Computed values

1. Fe3Rh2PdNi6 in Pmm2: MACE-MPA-0 (machine-learned potential) volume 12.3 Å³ per atom
2. Ru$_{2}$NiPdSi$_{2}$ in P4/mmm: GGA-PBEsol bulk modulus 226 GPa
3. TaW2S2Se4 in P3m1: SevenNet-l3i5 (machine-learned potential) (remark: doubtful: it includes the strain energy of another functional's geometry) formation energy -0.72 eV per atom
4. HgZn$_{2}$S$_{2}$Se in R3m: Stillinger-Weber (force field) elastic constant C44 25.05 GPa, Poisson's ratio (Hill average) 0.348, longitudinal speed of sound in a polycrystal 4.347 km/s, transverse speed of sound in a polycrystal 2.097 km/s, elastic Debye temperature 249.2 K
5. KGaBr$_{6}$ in P1, in the RbGaBr$_{6}$ lattice: GGA-PBEsol theoretical smallest direct gap 2.299 eV
6. SrCaCo$_{4}$As$_{4}$ in I422: GGA-PBEsol formation energy -0.38 eV per atom
7. CuInC$_{4}$N$_{4}$ in P$\bar{4}$3m: HSE06 hybrid DFT theoretical band gap 4.65 eV
8. Ta$_{3}$WS$_{6}$ in R3: r2SCAN meta-GGA lattice constant a 5.772 Å, lattice constant c 18.29 Å, density 8.675 g/cm³, mean distance to the nearest neighbour 2.439 Å, shortest distance from S to its first shell of neighbours 2.419 Å, longest distance from S to its first shell of neighbours 2.506 Å
9. BaSrCa2Zn4Si4 in C2/m: SCAN (remark: doubtful: it includes the strain energy of another functional's geometry) formation energy -0.47 eV per atom
10. CaCu$_{2}$S$_{2}$ in P$\bar{3}$m1: LDA+U hole mass (harmonic mean over directions) 0.395 m_e
11. Bi2CF2 in P-3m1: r2SCAN meta-GGA shear modulus (Hill average) 31.60 GPa, Young's modulus (Hill average) 83.62 GPa, elastic constant C11 139.0 GPa, elastic constant C12 88.70 GPa, elastic constant C13 54.19 GPa, elastic constant C33 82.87 GPa
12. V$_{5}$OsSi$_{2}$ in P$\bar{4}$m2: HSE06 hybrid DFT (remark: doubtful: it includes the strain energy of another functional's geometry) formation energy -0.69 eV per atom
13. antimony oxychloride (SbOCl) in P4/nmm, in the SbOBr lattice: rev-vdW-DF2 theoretical smallest direct gap 2.663 eV
14. NiIrCu$_{6}$ in P4/mmm, ε$_{biax}$ = -1% in the (001) plane: SOGGA density of states within about 0.2 eV of the Fermi level 0.753 states/eV per atom, energy relative to the unstrained cell 0.884 meV/atom, mean in-plane stress, positive in tension -1.074 GPa
15. Li2O in Pnma, +3% biaxial strain in the (100) plane: AM05 theoretical band gap 5.13 eV; vs measured: unstrained Li2O (Fm-3m): band gap = 8.0 eV
16. OsPd8 in I4/mmm: r2SCAN+D3(BJ)-ATM volume 14.7 Å³ per atom
17. Tl2PdS2 in Cmc21: HSE06 hybrid DFT theoretical band gap 0.54 eV
18. IrCu5 in R32: OFR2 formation energy 0.08 eV per atom
19. Ag$_{7}$Ni$_{2}$Sn$_{3}$ in P3m1: GGA-PBEsol formation energy 0.17 eV per atom
20. RuInO$_{4}$ in P2$_{1}$/c: r2SCAN meta-GGA volume 11.8 Å³ per atom
21. H$_{5}$NCl$_{2}$ in Imm2: DD-PBE0 theoretical smallest direct gap 8.852 eV
22. AlAsSe in P2$_{1}$/m: rev-vdW-DF2 formation energy -0.52 eV per atom
23. InAl$_{4}$PSb$_{4}$ in I$\bar{4}$, pressurized to 1 GPa: HSE06 hybrid DFT volume 27.7 Å³ per atom
24. AuPS$_{2}$ in Pm: PBEsol+D3 electron effective mass 0.36 electron masses
25. Hf$_{5}$Ir$_{4}$Co in P4/mmm: HSE12s (remark: not the ground state) volume 17.3 Å³ per atom
26. Au5Al3 in Cmmm: r2SCAN meta-GGA density of states within about 0.2 eV of the Fermi level 0.244 states/eV per atom
27. V$_{2}$TiZr$_{2}$N$_{5}$ in R3m: GGA-PBEsol volume 9.9 Å³ per atom
28. RuCu$_{8}$ in I4/mmm: r2SCAN meta-GGA density 9.530 g/cm³, mean distance to the nearest neighbour 2.522 Å, lattice constant a 7.653 Å, lattice constant c 3.626 Å, mean distance from the Ru site to its 12 nearest neighbours 2.575 Å
29. cobalt(II) sulfide (CoS) in I4/m: r2SCAN meta-GGA density of states within about 0.2 eV of the Fermi level 0.684 states/eV per atom
30. iridium tetrafluoride (IrF$_{4}$) in Fdd2, ε$_{biax}$ = +1% in the (100) plane: HSE06 hybrid DFT magnetic moment 0.20 μB per atom
31. NbB12 in Fm-3m: PET-OMat-S (machine-learned potential) formation energy -0.03 eV per atom
32. NaLaTl2I6 in R3: r2SCAN meta-GGA shear modulus (Hill average) 3.93 GPa, Young's modulus (Hill average) 10.75 GPa, elastic constant C11 20.13 GPa, elastic constant C12 13.83 GPa, elastic constant C13 10.67 GPa